{"formula": "monoclinic Ba2Pd2Zn", "sg": "C2/c", "xc": "DFT-r2SCAN", "theoretical energy band gap [eV]": 0.00}
{"formula": "monoclinic MnNiAs4", "sg": "P2/m", "xc": "DFT-r2SCAN", "number of 3d electrons per manganese atom in filled states": 5.6, "Mn 3d-band center vs. EF (occupied states) [eV]": -3.07, "number of 3d electrons per nickel atom in filled states": 8.7, "Ni 3d-band center vs. EF (occupied states) [eV]": -2.80, "number of 4s electrons per arsenic atom in filled states": 1.7, "As 4s-band center vs. EF (occupied states) [eV]": -11.17}
{"formula": "orthorhombic La3Sc2Zn3", "sg": "Immm", "xc": "DFT-r2SCAN", "shear modulus [GPa]": 26.1, "elastic modulus [GPa]": 66.5, "ν": 0.27, "mass per unit volume [g/cc]": 5.64, "bulk modulus under hydrostatic loading [GPa]": 48.4, "A^U": 1.0}
{"formula": "monoclinic Cs6TlSb3", "sg": "P21/m", "case": "121Sb nuclear gamma resonance (NGR) spectrum", "xc": "r2SCAN+rVV10", "average isomer shift relative to InSb [mm/s]": 0.34}
{"formula": "orthorhombic LaPd4Ge", "sg": "Cmmm", "xc": "DFT-r2SCAN", "principal EFG component Vzz at the La site [×10²¹ V/m²]": 9.00, "lanthanum electric field gradient (EFG) asymmetry parameter": 0.17, "absolute value of the nuclear quadrupole coupling constant of lanthanum [MHz]": 44.8, "frequency of the uppermost La NQR line [MHz]": 9.58, "principal EFG component Vzz at the Ge site [×10²¹ V/m²]": -4.21, "germanium electric field gradient (EFG) asymmetry parameter": 0.29}
{"formula": "CdFe2I2Br6", "sg": "P-3", "xc": "r2SCAN+U+rVV10", "⟨q_Bader⟩(Cd) [e]": 1.11, "⟨q_Bader⟩(Fe) [e]": 1.32, "⟨q_Bader⟩(I) [e]": -0.29, "⟨q_Bader⟩(Br) [e]": -0.53}
{"formula": "Mn3Rh4Si", "sg": "I4/mmm", "xc": "DFT-r2SCAN", "principal EFG component Vzz at the Rh site [×10²¹ V/m²]": 0.50, "rhodium electric field gradient (EFG) asymmetry parameter": 0.91, "principal EFG component Vzz at the Si site [×10²¹ V/m²]": 0.16, "silicon electric field gradient (EFG) asymmetry parameter": 0.00}
{"formula": "monoclinic Sc2Mn3Si4", "sg": "P21/c", "xc": "DFT-r2SCAN", "average atomic basin volume of scandium from Bader analysis [Å3]": 10.6, "average atomic basin volume of manganese from Bader analysis [Å3]": 12.2, "average atomic basin volume of silicon from Bader analysis [Å3]": 18.2}
{"formula": "tetragonal TiNi2Si2", "sg": "I4/mmm", "xc": "DFT-r2SCAN", "saturation magnetization [T]": 0.066, "spin polarization of the density of states at the Fermi level [%]": -15}
{"formula": "perovskite KTaO3", "xc": "DFT-HSE06", "theoretical direct gap Eg^dir [eV]": 4.23, "theoretical band gap with SOC [eV]": 3.44, "theoretical lowest direct bandgap including spin-orbit interaction [eV]": 4.02, "expt.": "smallest direct gap = 4.15 eV (295 K, spectroscopic ellipsometry), band gap = 3.5 eV (powder, diffuse reflectance)"}
{"formula": "triclinic RuP2O7", "sg": "P-1", "xc": "DFT-r2SCAN", "density of states effective mass for electrons [m0]": 5.6, "effective density of states at the conduction band edge at 300 K [cm^-3]": 3.3e+20, "energy separation to the next conduction band of the same spin [eV]": 0.04, "valence band DOS mass [m0]": 20, "effective density of states in the valence band at 300 K [cm^-3]": 2.2e+21, "separation of the two highest valence bands in the VBM spin channel [eV]": 0.04}
{"formula": "tetragonal Mg4AuZn", "sg": "I422", "xc": "DFT-r2SCAN", "absolute value of the nuclear quadrupole coupling constant of zinc [MHz]": 12.1, "frequency of the uppermost Zn NQR line [MHz]": 3.63}